Q: What does GGA-PBEsol give for the (110) surface of CsBaIrH6 (F-43m) (8.8 Å film)?
A: The calculated electronic band gap is 2.38 eV.

Task: estimate the r²SCAN result for InGa4P5 (R3m).
Answer: direction-averaged hole mass mh (harmonic mean) 0.288 m0

Task: estimate the LDA result for a neutral Ti vacancy (site 4 of 5) in Ti12AgZn3 (P4/mmm) (32-atom cell, from the pure elements) (remark: doubtful: it includes the strain energy of another functional's geometry).
Answer: defect formation energy 2.40 eV

Q: What does GGA-PBEsol give for SrLaIr2Ge4 (Amm2)?
A: The atomic volume is 20.6 Å3/atom.

Q: What does GGA-PBEsol give for L21 TaCo₂Al?
A: The near-Fermi-level density of states (DOS, window half-width ≈ 0.4 eV) is 0.553 states/eV per atom and the highest spin moment of any atom is 0.978 μ_B.
In experiments on TaCo2Al (Fm-3m), the ordered moment is 0.75 μB (for Co).

Task: estimate the r²SCAN result for the (10-10) surface of Mg5Zn (R32) (9.2 Å film).
Answer: surface energy σ 0.77 J/m^2

Q: What does r²SCAN give for SrZn₂InGa (I4mm)?
A: The lattice parameter along the a axis is 4.423 Å and the c-axis length is 11.29 Å.

Task: estimate the GGA-PBEsol result for MnIr₄ (I4/m) (remark: not the ground state).
Answer: magnetic moment per atom 0.38 Bohr magnetons per atom

Q: What does GGA-PBEsol give for Hf₃N (P6₃22)?
A: The K0 is 166 GPa.

Task: estimate the GGA-PBEsol result for a (001) film of BaMg2Au (about 13 Å thick (on the ordered crystal's own axes), with In for the outermost Mg).
Answer: near-Fermi-level density of states (DOS, window half-width ≈ 0.2 eV) 0.731 states/eV per atom

Q: What does DD-RSH-CAM give for substitutional N on the O site (site 1 of 4) in KLiCd₃O₄ (Cm) (1 in 12)?
A: The calculated widest band gap in the vicinity of the Fermi level is 2.633 eV, the calculated E_gap (HOMO-LUMO) is 2.633 eV, the cell spin magnetic moment is 1 μ_B and the highest spin moment of any atom is 0.802 μ_B.

Q: What does r²SCAN give for Ti₄AlSiN₂ (P6̄m2)?
A: The atomic volume is 12.7 Å3/atom.